Computed values

With DFT (LDA), we obtain for PtAl2 [I4/mmm] a formation energy of -0.72 eV per atom. In the lab, PtAl2 (Fm-3m) shows a formation enthalpy of -252 kJ/mol (quoted from the de Boer and Pretorius compilations).
Calculations on a 2D form of SnZnSSe with DFT-PBEsol (remark: doubtful) yield an ionization energy of 4.90 eV.
With rVV10, we obtain for Li2PbSn [P4/mmm] (remark: doubtful: the k-mesh, or the interpolation on it, may be too coarse) an average DOS within approximately ±0.2 eV of the Fermi level of 0.405 states/eV per atom and a mean Fermi velocity ⟨vF⟩ of 9.868 10⁵ m/s.
With DFT-PBEsol, we obtain for Ta2Nb2WB5 [R-3m, no. 166] an average DOS within approximately ±0.2 eV of the Fermi level of 0.251 states/eV per atom.
With MACE-MPA-0 (machine-learned potential), we obtain for AgVS2 [C2/m] a formation energy of -0.62 eV per atom.
With DFT-PBEsol, we obtain for Ba6AgIn [P-6m2, no. 187] (external pressure of 1.5 GPa) (remark: doubtful) a cell length c of 5.802 angstrom, an average nearest-neighbor distance ⟨dNN⟩ of 3.586 angstrom and a minimum distance from In to its nearest neighbors of 3.580 angstrom.
With GW (G0W0 from LDA), we obtain for RbCuTiN2 [P-4m2, no. 115] a calculated energy band gap of 1.36 eV.
With DFT-PBEsol, we obtain for LiAsWO6 [Imma, no. 74] a direction-averaged hole mass mh (harmonic mean) of 1.125 mₑ.
With DFT-HSE06, we obtain for Hg2ZnTe3 [C2] (-0.5% uniaxial strain along [100]) a calculated Eg (direct) of 1.482 eV.
Calculations on YAl3N4 [C2/m] with PET-OMat-S (machine-learned potential) yield an average volume per atom of 10.4 Å3/atom.
Calculations on AgAlMo2O8 [P2/c] with DFT-r2SCAN (remark: doubtful) yield a direction-averaged hole mass mh (harmonic mean) of 2.623 mₑ.
With DFT-PBEsol, we obtain for GaLuO3 [R3c, no. 161] a bulk modulus of 155 GPa.
Calculations on Sn3Si2GeO12 [P2, no. 3] (external pressure of 5 GPa) with DFT-r2SCAN yield a me* of 0.38 mₑ.
Calculations on ZnSiO3 [C2/m] with HSE06@PBE yield a calculated Eg (direct) of 4.841 eV.
Calculations on marcasite-type RuAs2 [Pnnm] with DFT-PBE yield a calculated energy band gap of 0.45 eV. Experimentally, it has an optical gap of 0.8 eV (300 K, direct, approximate).
Calculations on SnGeO4 [P2_1/c, no. 14] (ε_biax = +1.5% in the (100) plane) with DFT-PBE yield a strain energy per atom of 4.036 meV atom⁻¹ and an avg. in-plane stress (+ = tension) of 4.072 GPa.
Calculations on PtSnWS6 [P3m1, no. 156] with DFT (LDA) (remark: doubtful: it includes the strain energy of another functional's geometry) yield a formation energy of -0.51 eV per atom.
Calculations on ScAlO3 [R32, no. 155] (ε_biax = -0.75% in the (10-10) plane) with DFT-HSE06 (remark: doubtful: the step to a band edge, which was taken from another method's bands, may not hold here) yield a calculated Eg (direct) of 6.354 eV.
With DFT (LDA), we obtain for MnNi3Al2 [P4/mmm, no. 123] ([100] axis strained uniaxially by -2.25%) an average DOS within approximately ±0.2 eV of the Fermi level of 0.590 states/eV per atom, a spin polarization P close to the Fermi level of -20.80 % and a maximum spin magnetic moment on a single atom of 3.170 μB.
Calculations on La2ScAlO6 [I4/m, no. 87] with PW91 yield a me* of 0.73 mₑ.
Calculations on AlOCl [Pmmn, no. 59] ([100] axis strained uniaxially by +1%) with PBE+D3(BJ) yield an average volume per atom of 15.0 Å3/atom. As measured, unstrained AlOCl (Pmmn) has a volume of 16.71 Å³/atom (diffraction).
With DFT-PBEsol, we obtain for AlNbC2 [P6_3mc, no. 186] a Voigt–Reuss–Hill shear modulus of 59.32 GPa, a VRH-averaged elastic modulus E of 158.2 GPa, an elastic constant C11 of 291.0 GPa, an elastic constant C12 of 168.8 GPa and an elastic constant C13 of 118.9 GPa.
Calculations on CsI [Fm-3m] (+3% biaxial strain in the (001) plane) with DFT-HSE06 yield a calculated Eg (direct) of 4.864 eV. As measured, unstrained CsI (B2 (CsCl-type), Pm-3m) has a band gap of 6.3 eV.
Calculations on NaMnVF6 [P4_2nm, no. 102] (ε_biax = +1% in the (001) plane) with DFT (LDA) yield a magnetic moment per atom of 0.78 Bohr magnetons per atom.
Calculations on GeSi5 [P3m1, no. 156] (external pressure of 3 GPa) with DFT-PBEsol yield a lowest zone-centre optic mode frequency (negative when imaginary) of 77.18 1/cm.
With DFT-PBEsol, we obtain for Cu2Al3 [P-3m1, no. 164] (ε_biax = +0.8% in the (0001) plane) an average DOS within approximately ±0.2 eV of the Fermi level of 0.262 states/eV per atom, a strain energy per atom of 1.489 meV atom⁻¹ and an avg. in-plane stress (+ = tension) of 1.973 GPa.
With PET-OMat-S (machine-learned potential), we obtain for alpha-NaAlO2 [R-3m] (+1% uniaxial strain along [1-100]) an average volume per atom of 9.8 Å3/atom.
Calculations on a 2D form of SnPtS4 (+1% in-plane biaxial strain) with DFT-PBEsol yield an E_vac − E_CBM of 4.99 eV.
With MACE-MPA-0 (machine-learned potential), we obtain for pyrite-type MgTe2 [Pa-3] (+3% biaxial strain in the (111) plane) an average volume per atom of 31.0 Å3/atom. Experimentally, unstrained MgTe2 (Pa-3) has a volume of 28.89 Å³/atom (diffraction).
Calculations on a sheet of NbWS4 (+0.8% biaxial strain in its plane) with MACE-MPA-0 (machine-learned potential) yield a strain energy per atom of 1.675 meV atom⁻¹ and an average in-plane stress (tensile positive) of 1.059 N/m.
Calculations on 2H-AlP with DFT-PBEsol (remark: without LO-TO splitting) yield a highest optical phonon frequency at Γ of 434 1/cm.
With DFT-PBEsol, we obtain for WIrCoAl [P4mm, no. 99] (remark: doubtful) a ρ0 × λ (∥ c) of 16.12 10⁻¹⁶ Ω m².